DFT results

| crystal | space group | system | theory | result | measured |
|---|---|---|---|---|---|
| Cd$_6$Te$_5$Se | Cm, no. 8 | (010) biaxial strain, ε$_∥$ = +2.25%, ε$_⊥$ = 0 | PBEsol | lowest Γ-point phonon frequency excluding acoustic modes (imaginary reported as negative) 28.38 cm⁻¹ | - |
| Mg$_2$Zn$_3$Se$_4$Te | R3m, no. 160 | - | SevenNet-l3i5 (machine-learned potential) | compression modulus 47 GPa | - |
| RbAgInF$_6$ | C2, no. 5 | - | PET-MAD-S 1.6 (machine-learned potential) | V/N 19.5 Å³ per atom | - |
| strontium stannate | R$\bar{3}$c, no. 167 | - | HSE06 | computed E$_{gap}$ 3.52 eV | SrSnO3 (Pnma): optical gap = 4.1 eV (roughly, an indirect gap, at an unstated temperature) |